Crystal, Space group, System, Theory, Remark, Result, expt.
HfZr₂TiO₈, "C222, No. 21", -, GGA-PBEsol, -, cell volume per atom 13.4 Å^3/atom, -
Ga2Al4As3Sb3, Cm, "+1.5% biaxial strain in the (100) plane, other dimensions held", GGA-PBEsol, -, average nearest-neighbor distance 2.530 Å; minimum first-shell coordination distance d_min of Sb 2.629 Å; largest Sb–ligand distance in the first coordination shell 2.701 Å, -
K₂Hg₃Ge₂S₈, "C2, No. 5", "under uniaxial strain of +3% in the [100] direction, other dimensions fixed", CHGNet 0.3.0 (machine-learned potential), -, elastic strain energy 1.443 meV per atom; longitudinal stress in uniaxial tension (+) or compression (−) 0.527 GPa, -
fluorite-type CoSi2, Fm-3m, -2% biaxial strain in the (001) plane, r²SCAN, -, density of electronic states g(E) within roughly 0.2 eV on either side of the Fermi level 0.318 states/eV per atom; mean Fermi speed 7.907 10⁵ m/s, -
MnCo, P4/mmm, -, LAK, doubtful, E_form 0.07 eV/atom, -
Fe₂ScIn₃S₈, "R3̄m, No. 166", -, GGA-PBE, -, density of electronic states g(E) within roughly 0.4 eV on either side of the Fermi level 0.387 states/eV per atom; spin polarisation of the electronic states near the Fermi level -97.57 %; highest spin moment of any atom 3.267 Bohr magnetons, -
Ag₃Au₅, "I4/mmm, No. 139", "ε_biax = +2% in the (110) plane, all other strains zero", GGA-PBEsol, -, elastic strain energy 12.26 meV per atom; average in-plane stress (tensile positive) 5.571 GPa, -
IrGa₃, "P4₂/mnm, No. 136", -, PET-OMat-S (machine-learned potential), -, E_form -0.36 eV/atom, "formation enthalpy -165 kJ/mol (298 K, direct synthesis calorimetry)"
Co₂Si, "P6̄2m, No. 189", under 5 GPa, GGA-PBE, -, density of electronic states g(E) within roughly 0.2 eV on either side of the Fermi level 0.859 states/eV per atom; spin polarisation of the electronic states near the Fermi level -44.74 %; highest spin moment of any atom 1.020 Bohr magnetons, -
NiSe, "Fm3̄m, No. 225", +1.5% (001) biaxial strain, PET-OMAD-S (machine-learned potential), -, elastic strain energy 5.764 meV per atom; average in-plane stress (tensile positive) 4.049 GPa, -
Mo₃ReS₈, "Pmm2, No. 25", uniaxial [010] strain of +1.5%, GFN1-xTB (tight binding), doubtful: it relaxed to a cell whose proportions differ from the given one's by over 8%, density of electronic states g(E) within roughly 0.4 eV on either side of the Fermi level 0.229 states/eV per atom; elastic strain energy 0.886 meV per atom; longitudinal stress in uniaxial tension (+) or compression (−) 1.049 GPa, -
Bi₈Te₉, "R3̄m, No. 166", +1.5% (0001) biaxial strain, PBE+D3(BJ), -, cell volume per atom 34.1 Å^3/atom, unstrained Bi8Te9 (R-3m): volume 34.02 Å³/atom (diffraction)
HfCrNO, "R3m, No. 160", -, GGA-PBE, -, total magnetic moment per atom 0.25 μ_B/atom, -
InGaSe₂, "I4cm, No. 108", -, r²SCAN+rVV10, doubtful: it includes the strain energy of another functional's geometry, relative total energy (P3m1 phase taken as zero) 14.41 meV per atom, -
AgCuHgI₄, "P222, No. 16", +2.4% (100) biaxial strain, GGA-PBE, -, elastic strain energy 1.872 meV per atom; average in-plane stress (tensile positive) 0.343 GPa, -
BaSrRu₂O₆, "Fm3̄m, No. 225", -, GGA-PBEsol, -, lattice parameter a 7.891 Å; mass density 7.072 g/cm3; average nearest-neighbor distance 2.136 Å, -